[DFT (PBEsol)] InGaTe2 [I4/mcm]: density = 6.426 g/cm³, mean distance to the nearest neighbour = 2.830 Å, lattice constant a = 8.241 Å, lattice constant c = 6.692 Å, mean distance from the Te site to its 2 nearest neighbours = 2.658 Å
[DFT (LDA)] TiCu3 [P4/mmm] (remark: doubtful): volume = 12.4 Å³/atom
[DFT (r2SCAN)] ScCdGaAl [Pmmm] (remark: without LO-TO splitting): top optical phonon = 292 cm-1
[DFT (r2SCAN)] GaSc3N4 [C2/m]: highest zone-centre vibration of the computed cell = 658.7 cm⁻¹
[DFT (PBEsol)] AgBiOTe [P4/nmm]: energy of formation = -0.60 eV/atom
[SCAN] NbPt2 [I4/mmm]: density of states within about 0.2 eV of the Fermi level = 0.424 states/eV per atom, mean Fermi velocity = 5.095 10⁵ m/s
[DFT (PBEsol)] CsCl-type cobalt monosilicide [Pm-3m], +1% uniaxial strain along [001]: net moment = 0.23 μB/atom
[optB88-vdW] ZrCuGe2 [P4/nmm]: density of states within about 0.2 eV of the Fermi level = 0.432 states/eV per atom
[hybrid DFT (HSE06)] CaCuAgSi2 [I-4m2]: computed band gap = 0.00 eV
[DFT (PBEsol)] Pd4InGaAl4 [C2/m]: energy of formation = -0.66 eV/atom
[OFR2] LiMgPtSn [F-43m]: volume = 16.4 Å³/atom; vs measured: volume 16.36 Å³/atom (diffraction)
[vdW-DF3-opt2] Mg2ScZrAu2Cu2 [P-4m2]: volume = 17.2 Å³/atom